LDA gives PbSrSb2O4Cl2 (Amm2, #38) a cell volume per atom of 17.9 A^3/atom.
OFR2 gives ZnCdMg2O4 (P-4m2, #115) a cell volume per atom of 12.8 A^3/atom.
HSE06 gives CGe3Si6 (Imm2) a theoretical band gap E_g of 0.48 eV.
HSE06 predicts that MnMg4Se2Te3 (Imm2, #44) (remark: not the ground state) has a theoretical band gap E_g of 2.44 eV.
r²SCAN predicts that W5V3 (Im-3m, #229) has a cell length a of 6.191 angstrom, a crystal density of 15.01 g/cm3, an average distance from each atom to its closest neighbor of 2.681 angstrom, a minimum distance from W to its nearest neighbors of 2.681 angstrom and a distance from W to its farthest first-shell neighbor of 2.681 angstrom.
HSE06 gives GeSn2Te3 (P-3m1, #164) a cell volume per atom of 30.1 A^3/atom.
In the lab, Mg2CaSb2 (P-3m1) shows a thermal conductivity of 4.55 W/(m K) (polycrystal, 295 K, laser flash). r²SCAN gives Mg2CaSb2 (P-3m1, #164) a mean κ_lat (T = 300 K) of 5.465 W/(m K), a lattice thermal conductivity κ_⊥ (normal to c) at 300 K of 5.671 W/(m K), a κ_L along the c axis at 300 K of 5.054 W/(m K) and a directionally averaged lattice thermal conductivity at 300 K without isotope scattering of 5.537 W/(m K).
Experiment gives unstrained CuSbS2 (orthorhombic chalcostibite, Pnma) a smallest direct gap of 1.41 eV (powder, UV-VIS-NIR diffuse reflectance). N12-SX predicts that chalcostibite copper antimony disulfide (Pnma, #62) (+2.4% biaxial strain parallel to (100), zero out-of-plane strain) has a theoretical E_g (direct) of 1.375 eV.
PBEsol predicts that HgBeGeS4 (I-4, #82) has a m_h* (harmonic average over directions) of 0.378 m_e, a shear modulus (VRH average) of 26.35 GPa, a polycrystalline Young's modulus (Hill) of 67.20 GPa, an elastic modulus C11 of 72.87 GPa and an elastic modulus C12 of 33.49 GPa.
HSE06 predicts that ordered Ba0.5Sr0.5O2 (Pmmm, #47) (superlattice with 1/1 periodicity) has a theoretical band gap E_g of 3.69 eV.
PET-OMat-S (machine-learned potential) predicts that ordered GeS0.5Se1.5 (C2, #5) has a cell volume per atom of 28.9 A^3/atom.
r2SCAN+D4 gives Cs2SeI4 (I4/mmm, #139) a low-frequency dielectric constant of 6.8.